compound  symmetry  case  expt.  theory  remark  average volume per atom [Å³/atom]
MnTe  No. 63  -  MnTe (P63/mmc): volume 25.25 Å³/atom (diffraction)  MACE-MPA-0 (machine-learned potential)  doubtful: it relaxed to a cell whose proportions differ from the given one's by over 8%  23.9
Pb2ZrTiO6  No. 123  started as P4/mmm  -  r²SCAN  -  13.3
NaBiTi2O6  No. 99  -  -  r²SCAN  doubtful: it relaxed to a cell whose proportions differ from the given one's by over 8%  12.4
InCuO  No. 67  -  -  SevenNet-0 (machine-learned potential)  -  17.6